First-principles data

We ran PBEsol on ordered Ga0.5Al0.5P (P-4m2, #115) and found that its mean atomic volume is 20.3 Å3/atom.

In experiments on InP (F-43m) at ambient pressure, the volume is 25.03 Å³/atom (diffraction). We ran MACE-MPA-0+D3(BJ) (machine-learned potential) on indium(III) phosphide (at 2 gigapascals) and found that its mean atomic volume is 25.3 Å3/atom.

When Mg2Na (Cmcm, #63) is calculated with PET-OMAD-S (machine-learned potential), the mean atomic volume is 25.4 Å3/atom.

We ran PBEsol on TiLuH4 (P4/mmm, #123) and found that its mean atomic volume is 8.5 Å3/atom.

We ran LDA on ordered Na1.25Li0.75Te (P-43m, #215) and found that its mean atomic volume is 27.1 Å3/atom.

When CuAlO2 (R-3m) at ambient pressure is measured, the volume is 10.04 Å³/atom (diffraction). We ran PBEsol on 3R-copper(I) aluminate (at 6 gigapascals) and found that its mean atomic volume is 9.6 Å3/atom.

As measured, CuInO2 (R-3m) has a volume of 13.60 Å³/atom (diffraction). When CuInO2 (I-42d) is calculated with PBEsol, the mean atomic volume is 13.7 Å3/atom.

When AgCuAl (F-43m) is calculated with revPBE, the mean atomic volume is 17.9 Å3/atom.

When InAuAgSb (P3m1) is calculated with PET-OMat-S (machine-learned potential), the mean atomic volume is 23.9 Å3/atom.

When Ti3CN (R3m, #160) is calculated with PBEsol, the mean atomic volume is 11.3 Å3/atom.

In the lab, unstrained KF (Fm-3m) shows a volume of 19.11 Å³/atom (diffraction). We ran PBEsol on B1 potassium fluoride (under biaxial strain of -1.5% in the (001) plane) and found that its mean atomic volume is 18.3 Å3/atom.

In experiments on CaMg2Bi2 (P-3m1) at ambient pressure, the volume is 29.76 Å³/atom (diffraction). When CaMg2Bi2 (P-3m1) (at 1 GPa) is calculated with LDA, the mean atomic volume is 27.7 Å3/atom.

We ran PBEsol on ordered Mg0.5Zn0.5O (Cm, #8) and found that its mean atomic volume is 11.9 Å3/atom.

As measured, SiC (F-43m) has a volume of 10.35 Å³/atom (diffraction). When 3C-carborundum is calculated with MACE-MPA-0 (machine-learned potential), the mean atomic volume is 10.6 Å3/atom.

In experiments on Cu2LiP2 (I4/mmm), the volume is 14.43 Å³/atom (diffraction). When Cu2LiP2 (I4/mmm, #139) is calculated with r2SCAN, the mean atomic volume is 14.1 Å3/atom.

In experiments on La2O2S (P-3m1) at ambient pressure, the volume is 19.70 Å³/atom (diffraction). We ran PBEsol on hexagonal lanthanum oxysulphide (P-3m1, #164) (at 2 gigapascals) and found that its mean atomic volume is 18.9 Å3/atom.

Experiment gives AlN (P63mc) at ambient pressure a volume of 10.43 Å³/atom (diffraction). We ran MACE-MPA-0+D3(BJ) (machine-learned potential) on aluminium nitride (at 6 gigapascals) and found that its mean atomic volume is 10.1 Å3/atom.

We ran PBEsol on InSc2N3 (I4/mmm, #139) and found that its mean atomic volume is 11.7 Å3/atom.

When SnCo (Pm-3m, #221) is calculated with PBEsol, the mean atomic volume is 15.0 Å3/atom.

As measured, unstrained MgF2 (P42/mnm) has a volume of 10.88 Å³/atom (diffraction). We ran LAK on rutile MgF2 (P42/mnm) (-2% uniaxial strain along [001]) and found that its mean atomic volume is 10.6 Å3/atom.

Experiment gives unstrained Re (P63/mmc) a volume of 14.71 Å³/atom (diffraction). When hexagonal close-packed rhenium (under biaxial strain of -1.5% in the (10-10) plane) is calculated with PBEsol, the mean atomic volume is 14.3 Å3/atom.

When HfNiGe (F-43m) is calculated with PET-OMat-S (machine-learned potential), the mean atomic volume is 16.7 Å3/atom.

When ordered Ta0.5Nb0.5C (P4/mmm, #123) is calculated with PBEsol, the mean atomic volume is 11.0 Å3/atom.

When La2O3 (Ia-3) at ambient pressure is measured, the volume is 18.62 Å³/atom (diffraction). When hexagonal lanthanum(III) oxide (P-3m1, #164) (at 2 gigapascals) is calculated with PET-OMAD-S (machine-learned potential) (remark: doubtful: it relaxed to a cell whose proportions differ from the given one's by over 8%), the mean atomic volume is 15.6 Å3/atom.

When SiO2 (P3221) is measured, the volume is 13.03 Å³/atom (diffraction). We ran PBE+D3(BJ) on beta-cristobalite silicon dioxide (I-42d, #122) and found that its mean atomic volume is 13.5 Å3/atom.

As measured, unstrained SnPt3 (Pm-3m) has a volume of 16.00 Å³/atom (diffraction). When L12 SnPt3 (under biaxial strain of -1% in the (001) plane) is calculated with PET-MAD-S 1.6 (machine-learned potential), the mean atomic volume is 16.1 Å3/atom.

We ran PBEsol on Li2CP2 (I4/mmm, #139) and found that its mean atomic volume is 23.5 Å3/atom.

When unstrained ZrB2 (P6/mmm) is measured, the volume is 10.18 Å³/atom (diffraction). When AlB2-type ZrB2 (P6/mmm) (+0.8% uniaxial strain along [11-20]) is calculated with PBEsol, the mean atomic volume is 10.1 Å3/atom.

We ran PBEsol on Rh2SrGe2 (I4/mmm, #139) and found that its mean atomic volume is 18.6 Å3/atom.

In the lab, FeSe2 (Pnnm) shows a volume of 16.58 Å³/atom (diffraction). We ran PBEsol on marcasite-type iron diselenide (Pnnm, #58) and found that its mean atomic volume is 15.9 Å3/atom.

We ran PET-MAD-S 1.6 (machine-learned potential) on B3 beryllium telluride and found that its mean atomic volume is 22.7 Å3/atom.

When Ru2YSi2 (I4/mmm, #139) is calculated with SevenNet-0 (machine-learned potential), the mean atomic volume is 16.8 Å3/atom.